Calculated properties

Calculations on Bi2Sb4O8BrCl (I4/mmm) with r2SCAN meta-GGA yield a m_e* of 0.30 m_0.

Experimentally, C6N6S3 (Pbca) at ambient pressure has a volume of 18.88 Å³/atom (diffraction). Calculations on C₆N₆S₃ (P2₁) (at 2 GPa) with rVV10 yield a V/N of 14 Å^3/atom.